Calculated properties

crystal; symmetry; system; theory; result; measured
rock-salt NaF; Fm-3m; -; GGA-PBEsol; lattice constant a 4.632 Å; a = 4.634 Å (303 K, diffraction)
tetragonal lanthanum dicarbide; I4/mmm, No. 139; -; r²SCAN; "lattice constant a 3.951 Å; c-axis lattice parameter 6.570 Å; D_calc 5.276 g/cm³; avg. NN distance rNN 1.740 Å; minimum nearest-neighbour distance 1.290 Å"; a = 3.94, c = 6.572 Å (body-centred tetragonal), density 5.35 g/cm³ (α, tetragonal, X-ray)
TiBrCl; P4/nmm, No. 129; -; LDA; "lattice constant a 4.411 Å; c-axis lattice parameter 6.216 Å; D_calc 4.483 g/cm³; avg. NN distance rNN 2.686 Å; minimum nearest-neighbour distance 2.660 Å"; -
Sr2HfRuO6; I4/m, No. 87; N dopant on an O site (6-fold site), 8.33% N substitution; GGA-PBEsol; "lattice constant a 5.624 Å; c-axis lattice parameter 8.028 Å; average of the 2 shortest interatomic distances from the doping site 1.963 Å; change in cell volume per atom 0.153 %"; -
Be2Al3GaO8; Pm, No. 6; Ge dopant on an Al site (site 2 of 3), substitution level 1/9; GGA-PBE; "lattice constant a 7.678 Å; unit cell dimension b 3.005 Å; c-axis lattice parameter 7.684 Å; average of the 4 shortest interatomic distances from the doping site 1.893 Å; change in cell volume per atom 1.681 %"; -
Bi3Sb; R3m; Ge substituting for Sb, under +1.5% of biaxial strain in the (0001) plane, 14.3% Ge; GGA-PBEsol; "lattice constant a 4.546 Å; c-axis lattice parameter 22.56 Å; average of the 6 shortest interatomic distances from the doping site 3.077 Å; change in cell volume per atom -0.231 %"; -
TaNbO5; Pm; -; GGA-PBE; "lattice constant a 3.866 Å; unit cell dimension b 3.882 Å; c-axis lattice parameter 6.841 Å"; -
molybdenite (molybdenum disulfide); P63/mmc, No. 194; Sb dopant on a Mo site, 25% Sb substitution; rev-vdW-DF2; "lattice constant a 3.245 Å; c-axis lattice parameter 12.46 Å; average of the 6 shortest interatomic distances from the doping site 2.615 Å; change in cell volume per atom 6.180 %"; -
LiAgGa2Te4; I-4, No. 82; -; r²SCAN; "lattice constant a 6.364 Å; c-axis lattice parameter 11.97 Å"; -
LaMn2Si2; I4/mmm, No. 139; -; GGA-PBEsol; "lattice constant a 3.966 Å; c-axis lattice parameter 10.51 Å; D_calc 6.128 g/cm³; avg. NN distance rNN 2.509 Å; minimum nearest-neighbour distance 2.358 Å"; a = 4.114, c = 10.611 Å (ThCr2Si2 type, powder, X-ray diffraction)
Nb3AsP2; C2, No. 5; Si dopant on a P site (site 1 of 3), 25% Si substitution; GGA-PBE; "lattice constant a 4.818 Å; unit cell dimension b 11.53 Å; c-axis lattice parameter 7.613 Å; average of the 6 shortest interatomic distances from the doping site 2.600 Å; change in cell volume per atom 1.138 %"; -
L10 IrMn; -; Co dopant on a Mn site, substitution level 1/16; GGA-PBE; "lattice constant a 2.708 Å; c-axis lattice parameter 3.609 Å; average of the 12 shortest interatomic distances from the doping site 2.653 Å; change in cell volume per atom -0.343 %"; -